Computed values

CdCuAl2 in P-3m1, no. 164 by PBEsol -> N(E) within ~0.2 eV of E_F 0.335 states/eV per atom, Fermi velocity averaged over the Fermi surface 10.05 10⁵ m/s
Li3Zn2Bi2 in C2/m, no. 12 by PBEsol -> V/N 19.7 Å³/atom
HfTa2W2C5 in Imm2 by TPSS -> N(E) within ~0.2 eV of E_F 0.403 states/eV per atom
Co in Fm-3m, no. 225 by PBE -> bulk modulus B_0 207 GPa; vs observed: bulk modulus = 187 GPa (fcc)
wurtzite InSb in P63mc, no. 186, uniaxial strain ε = +1.6% along [1-100] by PET-OMat-S (machine-learned potential) -> strain energy E_s 1.527 meV/atom, uniaxial stress (+ tensile, − compressive) 0.838 GPa
WMoSe4 in P-6m2, no. 187, (0001)-plane biaxial strain: +1% by SevenNet-l3i5+D3(BJ) (machine-learned potential) -> strain energy E_s 2.594 meV/atom, half-trace of the in-plane stress tensor (compression negative) 2.042 GPa
Ba2HgFeS4 in P4/mmm, no. 123, (110)-plane biaxial strain: +0.5% by HSEsol -> highest spin magnetic moment among all atomic sites 3.276 μB
W2SSe3, 2D sheet by HSE06@PBE -> computed band gap E_g 2.08 eV
Ni2NF in P-4m2 by revTPSS -> Fermi velocity averaged over the Fermi surface 1.759 10⁵ m/s
In3AlN4 in P3m1, no. 156 by GFN1-xTB (tight binding) -> V/N 16.1 Å³/atom
Mg4Si3GeN8 in P1 by SevenNet-0+D3(BJ) (machine-learned potential) -> V/N 10.9 Å³/atom
MnFeCoNi in Pmm2, no. 25, (001)-plane biaxial strain: -0.8% by PBEsol -> N(E) within ~0.2 eV of E_F 1.199 states/eV per atom, Fermi velocity averaged over the Fermi surface 2.273 10⁵ m/s, spin polarization near the Fermi level 30.45 %, highest spin magnetic moment among all atomic sites 2.098 μB, half-trace of the in-plane stress tensor (compression negative) -4.588 GPa
MoReS4, sheet, -1.6% biaxial strain in its plane by LDA+SOC -> WF 4.79 eV
HfSiO4 in P-4m2, at 5 GPa by PBEsol -> V/N 9.6 Å³/atom; vs observed: HfSiO4 (I41/amd) at ambient pressure: volume = 10.73 Å³/atom (diffraction)
MoSSe, 2D sheet, +1.2% uniaxial strain along the shortest lattice vector by GFN1-xTB (tight binding) (remark: without LO-TO splitting) -> highest Γ-point phonon frequency 375 cm⁻¹
wurtzite AlN, ε = +2% along [0001], all other strain components zero by PBE+D2 (remark: without LO-TO splitting) -> highest Γ-point phonon frequency 698 cm⁻¹; vs observed: AlN (F-43m): highest zone-centre phonon = 646 cm⁻¹ (film, infrared spectroscopic ellipsometry)